mBEEF run on (100) tetragonal Cr2YbSi2 surface [I4/mmm, no. 139], film 3.7 angstroms in thickness (remark: doubtful) finished: electron work function = 4.08 eV
TASK run on (11-20) rhombohedral InSbSe2 surface [R-3m, no. 166], film 18.7 angstroms in thickness (remark: doubtful) finished: electron work function = 3.74 eV
HSE06 run on orthorhombic Pt2K3O4 [Cmcm, no. 63], neutral vacant potassium site (VK) (6-fold site), periodic cell with 36 atoms finished: density of states within about 0.4 eV of the Fermi energy = 0.239 states/eV per atom
PBEsol run on orthorhombic AgW3 [Immm, no. 71] finished: density of states within about 0.2 eV of the Fermi energy = 0.654 states/eV per atom, average Fermi velocity = 4.140 10⁵ m/s, modulus of rigidity (Hill average) = 90.41 GPa, VRH-averaged elastic modulus E = 243.5 GPa, isotropic Poisson ratio (VRH) = 0.346, longitudinal wave velocity of the polycrystalline aggregate = 4.734 km/s
HSE06 run on BaAu2Sn [R-3m], Zn substituting for Au, 1 in 16 finished: density of states within about 0.4 eV of the Fermi energy = 0.314 states/eV per atom
r2SCAN run on Ta [P63/mmc], Zr substituting for Ta (16-fold site), 1 in 36 finished: a-axis length = 5.455 Å, length of lattice vector c = 8.695 Å, average bond length at the dopant site (16 nearest neighbors) = 3.229 Å, relative change in volume per atom = 0.638 %
LDA run on tetragonal Li2K2SeTe [P4mm, no. 99], substitutional antimony on the tellurium site (SbTe), sublattice concentration 1/4 (remark: doubtful) finished: M_tot per cell = 0.320 μB, maximum spin magnetic moment on a single atom = 0.077 μB
HSEsol run on tetragonal Pd2Ti3 [P4/mmm, no. 123] finished: theoretical energy band gap = 0.00 eV
HISS run on tetragonal In2Cu4TiMg [P4/mmm, no. 123] finished: density of states within about 0.4 eV of the Fermi energy = 0.266 states/eV per atom
PBEsol run on rhombohedral Zn2Zr3Sc2 [R3m, no. 160], substitutional gold on the zinc site (AuZn) (next to 4 Sc, 3 Zn and 4 Zr), sublattice concentration 1/8 (remark: doubtful: the average over energy may be far from the value at the Fermi level itself, and can even change the other way) finished: density of states within about 0.4 eV of the Fermi energy = 0.775 states/eV per atom
r²SCAN+SOC run on monoclinic Sc3AsS2 [C2/m, no. 12], substitutional phosphorus on the arsenic site (PAs), sublattice concentration 1/5 finished: density of states within about 0.4 eV of the Fermi energy = 0.441 states/eV per atom
PBEsol+SOC run on tetragonal Au5Ti3 [P4/mmm, no. 123] finished: total magnetic moment per atom = 0.11 μ_B/atom
vdW-DF-C09 run on tetragonal lanthanum cobalt oxyphosphide (LaCoPO) [P4/nmm, no. 129], (100) slab, film 9.7 angstroms in thickness finished: electron work function = 3.50 eV
r²SCAN+SOC run on L12 Rh3Ti finished: volume = 14.0 Å³ per atom [experiment: volume = 13.96 Å³/atom (diffraction)]
LDA run on Ni2CuAl3 [P4/mmm], (110) surface, 6.1 Å film finished: electron work function = 4.82 eV
r2SCAN run on (010) orthorhombic PtZrGe surface [Pnma, no. 62], film 4.0 angstroms in thickness (remark: doubtful) finished: density of states within about 0.2 eV of the Fermi energy = 0.496 states/eV per atom
PET-OMAD-S (machine-learned potential) run on YGa5Al [P4/mmm] finished: single-crystal elastic constant C44 = 21.12 GPa, isotropic Poisson ratio (VRH) = 0.360
HSE06 run on tetragonal cadmium indate (CdIn2O4) [I4_1/amd, no. 141], substitutional silver on the cadmium site (AgCd), sublattice concentration 1/4 (remark: doubtful: it includes the strain energy of another functional's geometry) finished: ΔE_sub = 3.73 eV
HSE06 run on LaPTe, (010) slab, slab thickness of about 8 Å, surface indexed in the ordered cell finished: electron affinity (EA) = 4.16 eV
HSE06 run on tetragonal silver gallium sulfide, substitutional aluminum on the silver site (AlAg), sublattice concentration 1/8 finished: theoretical widest DOS gap near the Fermi level EF = 1.679 eV, theoretical occupied-unoccupied gap = 0.000 eV [experiment: undoped AgGaS2 (chalcopyrite, I-42d): band gap = 2.7 eV (298 K)]
HSEsol run on (110) orthorhombic AgY2Se surface [Cmcm, no. 63], film 7.8 angstroms in thickness finished: electron work function = 2.94 eV
HSE06 run on In2GaAl5N8 [Cm], neutral Ga-on-In antisite (site 1 of 2), 32-atom cell finished: theoretical widest DOS gap near the Fermi level EF = 3.333 eV, theoretical occupied-unoccupied gap = 3.333 eV
HSE06 run on stannite copper cadmium germanium selenide [I-42m, no. 121] finished: theoretical widest DOS gap near the Fermi level EF = 0.864 eV, theoretical occupied-unoccupied gap = 0.864 eV [experiment: band gap = 1.2 eV (α, stannite type)]
HISS run on (101) tetragonal CuScOS surface [P4/nmm, no. 129], film 9.9 angstroms in thickness finished: electron affinity (EA) = 2.82 eV
PBEsol run on orthorhombic CuBa2O3 [Immm, no. 71], substitutional fluorine on the oxygen site (FO) (next to 2 Cu), sublattice concentration 1/15 finished: ΔE_sub = -1.48 eV
SOGGA run on (110) tetragonal CuW4Ta5 surface [P4/mmm, no. 123], film 9.1 angstroms in thickness finished: density of states within about 0.2 eV of the Fermi energy = 0.878 states/eV per atom
r2SCAN run on Mo6AgSe8 [R-3], neutral Ag-on-Se antisite (next to 1 Ag and 3 Mo), 30-atom cell finished: density of states within about 0.4 eV of the Fermi energy = 0.552 states/eV per atom
MACE-MPA-0 (machine-learned potential) run on orthorhombic Rh2RuTa [Cmcm, no. 63] finished: formation enthalpy = -0.45 eV/atom
PBEsol run on monoclinic Cd2Pb8Te3SSe6 [Pm, no. 6] finished: volume = 28.4 Å³ per atom
BEEF-vdW run on tetragonal Co6VGe [P4/mmm, no. 123] (remark: doubtful) finished: density of states within about 0.4 eV of the Fermi energy = 1.298 states/eV per atom, spin polarisation near the Fermi level = -48.51 %, maximum spin magnetic moment on a single atom = 1.380 μB
r2SCAN run on orthorhombic CuRu3Ti4 [Fmmm, no. 69] finished: formation enthalpy = -0.63 eV/atom
PBEsol run on SnPbCa2O6, (010) slab, about 12 Å thick, orientation given in the ordered crystal's axes, with sulfur in place of the outermost oxygen finished: theoretical energy band gap = 0.95 eV